Ga₂In₆NAs₇ (P1, triclinic) | DFT-r2SCAN | mixing energy relative to Ga₈NAs₇ and In₈NAs₇ in the R3 structure: 31.54 meV per atom
(100) Co₂YGe₂ surface (I4/mmm, tetragonal), 5.8 Å slab | DFT-HSE06 (remark: doubtful: it includes the strain energy of another functional's geometry) | surface energy σ: 2.13 J/m²
M-yttrium tantalate, Ir substituting for Ta (Ir_Ta), on 1 of 4 sublattice sites | DFT-HSE06 | calculated max. energy gap near EF: 1.610 eV | calculated energy of the lowest unoccupied state relative to the highest occupied state: 1.610 eV | net spin magnetisation per cell: 2 μB | highest spin moment of any atom: 0.944 μB [experiment: undoped YTaO4 (C2/c): band gap = 5.0 eV (transmittance)]
L12 TiPd3 (Pm-3m), Co substituting for Ti, 1 in 8 | DFT-r2SCAN | electronic DOS in a window of about ±0.4 eV centered on the Fermi energy: 0.432 states/eV per atom | spin polarisation near the Fermi level: -37.48 % | net spin magnetisation per cell: 3.029 μB | highest spin moment of any atom: 2.334 μB
PdP₂S₆ (C2, monoclinic) | DFT-r2SCAN | directional harmonic mean hole mass ⟨1/mh*⟩⁻¹: 0.933 m0
Al₄Ni₃Rh (P4/mmm, tetragonal), Mn substituting for Ni (Mn_Ni) (site 1 of 2), on 1 of 12 sublattice sites | DFT-PBEsol | energy of substitution: 0.91 eV
Ag₅Ni₃ (Cmmm, orthorhombic) | EAM (force field) | cell volume per atom: 15.2 Å3/atom
AlGa₃P₃Sb (Pmm2, orthorhombic), neutral Al on the Sb site (Al_Sb), periodic cell with 32 atoms | DFT-HSE06 | calculated max. energy gap near EF: 0.488 eV | calculated energy of the lowest unoccupied state relative to the highest occupied state: 0.000 eV | highest spin moment of any atom: 0.000 μB
(001) AlPd₄ surface (P2₁3, cubic), 6.6 Å slab | PET-MAD-S 1.6 (machine-learned potential) | surface energy σ: 1.69 J/m²
(112̄0) NiPdCo₂ surface (P6̄m2, hexagonal), 3.8 Å slab | DFT-PBEsol | magnetization M: 1.24 Bohr magnetons per atom
(010) HgCd₂S₂Te surface (Imm2, orthorhombic), 12.9 Å slab | HISS | IP: 5.73 eV
Mg3La3Au2In (P31m) | HISS | electronic DOS in a window of about ±0.4 eV centered on the Fermi energy: 0.612 states/eV per atom